Y7ScO12 (C2/c), neutral Y vacancy, site 4e at 0 0.22 0.25, Y-rich by r2SCAN meta-GGA → unrelaxed formation energy E_f 15.61 eV, change in net magnetic moment 1 μ_B
monoclinic CaLaGa₃S₇ (#4), substitutional Y impurity at the Ca site by HSE06 hybrid DFT → trap level Et − Ev (-/+) 2.82 eV, trap depth Ec − Et (-/+) 0.51 eV
monoclinic C₈H₁₆FeN₄Na₂O₄S₂ (#14), (100)-oriented surface, top layer half a layer of Na, then 2 H, from the bulk band edges by r2SCAN+rVV10 → electron affinity 2.00 eV
orthorhombic CaB₄S₇ (#31), native S interstitial, defect formation energy minimized over growth conditions by r2SCAN with HSE06 band edges → formation energy with the Fermi level at midgap 2.93 eV
alpha-quartz germanium(IV) oxide (#152), complex of a substitutional Hf impurity at the Ge site and a H interstitial defect by HSE06 hybrid DFT → pairing energy for Hf_Ge⁰ + Hᵢ⁺ -> (Hf_Ge–Hᵢ)⁺ (positive means attraction) 0.26 eV
InₓAl₁₋ₓAs (x = 0.889) (#216), random substitutional alloy by r2SCAN+rVV10 → ΔH_mix 4.0 meV atom⁻¹, interaction parameter of mixing Ω_mix 0.081 eV per shared site, volumetric mass density 5.44 g/cc, V/V_Vegard − 1 -0.2 %
tetragonal HgP₂ (#96), substitutional Ge impurity at the P site, crystallographic site 8b, atomic coordinates (0.19, 0.71, 0.43) by DD-RSH-CAM (remark: further charges may be stable) → trap level Et − Ev (-/0) 0.44 eV, trap depth Ec − Et (-/0) 1.33 eV
trigonal CaAs₂O₆ (#162), substitutional Si impurity at the As site by r2SCAN with HSE06 band edges (remark: further charges may be stable) → zero-phonon transition energy for electron capture by the q = 0 defect 3.79 eV, Franck–Condon relaxation energy on electron trapping by the 0 charge state 1.31 eV, average phonon energy for electron capture in charge state 0 67 meV, lower-bound estimate of the Huang–Rhys parameter S for electron trapping in charge state 0 19.5, classical electron capture barrier for charge state 0 1.17 eV, PL peak position for radiative electron capture by the 0 charge state 2.48 eV
trigonal SrMg₂N₂ (#164), substitutional Li impurity at the Sr site by r2SCAN with HSE06 band edges (remark: further charges may be stable) → trap level Et − Ev (-/0) 0.32 eV, trap depth Ec − Et (-/0) 2.60 eV
monoclinic Ba₂InIrO₆ (#12), (100)-oriented surface, top layer BaO (out of Ba₂InIrO), then 2 O, BaInIr (out of Ba₂InIrO) and O by r2SCAN meta-GGA → azimuthally averaged tensile surface stress 0.6 N/m
wurtzite GaN (P63mc), Hf on Ga's site, in the growth that favours it most by r2SCAN with HSE06 band edges (remark: further charges may be stable) → formation energy E_f of the defect with charge +1 for a Fermi level at the top of the valence band -1.25 eV, formation energy E_f of the defect with charge 0 for a Fermi level at the top of the valence band 1.92 eV
CrAu4 (I4/m), neutral Au vacancy, Au-rich by r2SCAN meta-GGA → formation enthalpy 0.79 eV
orthorhombic LaNiSi₂ (#63) by r2SCAN meta-GGA → shortest Ni–Si distance 2.34 Å, shortest La–Si distance 3.13 Å
triclinic Cu₂ZnSnSe₃S (#1), (11̄0)-oriented surface, top layer CuSnSeS, then CuSe, from the bulk band edges by HSE06 hybrid DFT → electron affinity 4.55 eV
cubic In₃AlP₄ (#215), (100)-oriented surface, top layer half a layer of In, then 2 P, from the bulk band edges by HSE06 hybrid DFT → IP 5.22 eV
monoclinic dicalcium hexaborate (Ca₂B₆O₁₁) (#14), one boron and one calcium atom with their lattice sites swapped, charge: 0 by r2SCAN meta-GGA (remark: ends as another defect, in which an exchanged atom lies far from the site that it was given) → total energy change on exchanging the positions of two nearby atoms 4.50 eV
tetragonal Y₅Bi₄Se (#87), (001)-oriented surface, top layer Y₅Bi₄Se, then Y₅Bi₄Se by r2SCAN+rVV10 → azimuthally averaged tensile surface stress 1.3 N/m
In7AlAs8 (F-43m), interstitial H, in the growth that favours it most by r2SCAN+rVV10 with HSE06 band edges (remark: further charges may be stable) → formation energy with the Fermi level at midgap 1.59 eV
tetragonal AgZn₂AlSe₄ (#121) by r2SCAN meta-GGA → ΔEf -0.79 eV atom⁻¹
scheelite-type yttrium vanadate (#88), H interstitial defect by r2SCAN with HSE06 band edges → ZPL position for hole capture by a center of charge 0 3.11 eV, dFC (hole capture, initial charge state 0) 0.91 eV, avg. phonon energy (h⁺ capture at q = 0) 83 meV, S (Huang–Rhys, lower bound) for h⁺ capture at q = 0 10.9, crossing-point barrier for nonradiative multiphonon hole capture by the center in charge state 0 1.34 eV, emission peak energy for radiative hole capture in charge state 0 2.21 eV
monoclinic Sc₈As₄Se₃ (#12), (110)-oriented surface, top layer 3 Sc (out of 4 Sc), then As₂Se₂ and, on the other side, top layer Sc (out of 4 Sc), then As₂Se, 4 Sc and As₂Se₂ by r2SCAN meta-GGA → mean E_surf 1.37 J/m^2, average isotropic surface stress (positive = tensile) -0.5 N/m
tetragonal strontium tin oxide, (001)-oriented surface, top layer SrO, then SnO₂, from the bulk band edges by r2SCAN meta-GGA → IP 4.44 eV; vs experiment: SrSnO3 (Pnma): ionisation energy 7.923 eV (film, 11 nm, in situ UPS)
hexagonal WMoS₄ (#187), substitutional Re impurity at the W site by r2SCAN+rVV10 with HSE06 band edges → ZPL position for hole capture by a center of charge 0 1.09 eV, dFC (hole capture, initial charge state 0) 0.20 eV, avg. phonon energy (h⁺ capture at q = 0) 20 meV, S (Huang–Rhys, lower bound) for h⁺ capture at q = 0 9.7, crossing-point barrier for nonradiative multiphonon hole capture by the center in charge state 0 1.03 eV, emission peak energy for radiative hole capture in charge state 0 0.90 eV
LaPtO3 (Pbcm), (010) surface, ending in LaO2 over Pt by r2SCAN meta-GGA → work function Φ 4.83 eV